vacancy-ordered double perovskite Cs2SnI6 by DFT (LDA) -> energy of formation -1.41 eV per atom
Cd2MnZnTe4 (Cm), +3% uniaxial strain along [100] by r2SCAN0 -> net moment 0.62 μB per atom
monoclinic YGa4N5 (C2/m, monoclinic) by r2SCANh -> computed band gap 2.60 eV
cubic LiBaLaTeO6 (F-43m, cubic), at 8 GPa by PET-OMAD-S (machine-learned potential) -> volume 12.3 Å³ per atom
trigonal TaSi7C8 (P3m1, trigonal) by DFT-PBE -> volume 11.0 Å³ per atom
hexagonal Mn4SiO7 (P63, hexagonal) by PBE+U -> net moment 0.00 μB per atom
cubic Ag2O (Pn-3m), +0.8% uniaxial strain along [110] by DFT-PBE -> density 6.915 g/cm³, mean distance to the nearest neighbour 2.083 Å, shortest distance from O to its first shell of neighbours 2.082 Å, longest distance from O to its first shell of neighbours 2.084 Å, mean transverse strain -0.398 % [expt.: unstrained Ag2O (Pn-3m): density 7200 kg/m³]
orthorhombic MnFe2Ni9 (Cmmm, orthorhombic), +1.6% biaxial strain in the (001) plane, other dimensions held by MACE-MPA-0 (machine-learned potential) -> energy relative to the unstrained cell 7.723 meV/atom, mean in-plane stress, positive in tension 6.576 GPa
monoclinic Ga4Al4N7As (Pm, monoclinic), -1.6% uniaxial strain along [100] by DFT-PBE -> density of states within about 0.4 eV of the Fermi level 0.051 states/eV per atom, energy relative to the unstrained cell 2.344 meV/atom, uniaxial stress, positive in tension -3.564 GPa
beta-CuSe, +2.25% uniaxial strain along [001] by DFT-r2SCAN -> volume 20.0 Å³ per atom [expt.: unstrained CuSe (P63/mmc): volume 19.31 Å³/atom (diffraction)]
MgZnTe2 (Cm) by HSE06@PBE -> computed smallest direct gap 2.408 eV
CoNi3Si4 (R3), +3% biaxial strain in the (0001) plane, other dimensions held by PET-OMAD-S (machine-learned potential) -> energy relative to the unstrained cell 24.57 meV/atom, mean in-plane stress, positive in tension 11.12 GPa
Ga3AlAs4 (Amm2), at 4 GPa by GW (G0W0 from PBE) -> computed band gap 1.56 eV [expt.: Ga0.75Al0.25As (alloy, F-43m): band gap 1.81 eV (film, 300 K, direct, reflectivity)]
trigonal TiTaAl2 (P3m1, trigonal), -1.2% biaxial strain in the (0001) plane by DFT-PBE (remark: doubtful: the average over energy may be far from the value at the Fermi level itself, and can even change the other way) -> density of states within about 0.4 eV of the Fermi level 0.838 states/eV per atom
PbGe2SiO8 (C2), on the lattice of SnGe2SiO8 by HSE06@PBE -> computed smallest direct gap 3.229 eV
delta-YH2 (Fm-3m) by DFT-r2SCAN -> computed band gap 0.00 eV
orthorhombic Pb5C3Ge2 (Imm2, orthorhombic) by PET-OMat-S (machine-learned potential) -> volume 24.2 Å³ per atom
PtNiSi2 (Pmc21), at 5 GPa by DFT-PBEsol -> longest distance from Si to its first shell of neighbours 2.710 Å, change in volume -2.440 %
HfTi3Si4 (Pm) by DFT (LDA) -> volume 14.8 Å³ per atom
rhombohedral InGaO3 (R3c, rhombohedral), +0.8% biaxial strain in the (0001) plane by DFT-PBEsol (remark: without LO-TO splitting) -> top optical phonon 621 cm⁻¹
trigonal HfPtSSe3 (P3m1, trigonal) by PBE+D3(BJ) -> density of states within about 0.2 eV of the Fermi level 0.104 states/eV per atom
RbTlO (P4/nmm) by SevenNet-l3i5+D3(BJ) (machine-learned potential) -> elastic constant C11 15.97 GPa, elastic constant C12 18.21 GPa, elastic constant C13 9.43 GPa, elastic constant C33 33.09 GPa, elastic constant C44 4.25 GPa
orthorhombic TiWO5 (Pmc21, orthorhombic) by DFT-PBEsol -> lattice constant a 3.381 Å, lattice constant b 11.71 Å, lattice constant c 5.615 Å, density 4.656 g/cm³, mean distance to the nearest neighbour 1.791 Å
Cu2NiTe3 (P-6m2) by HSEsol -> net moment 0.22 μB per atom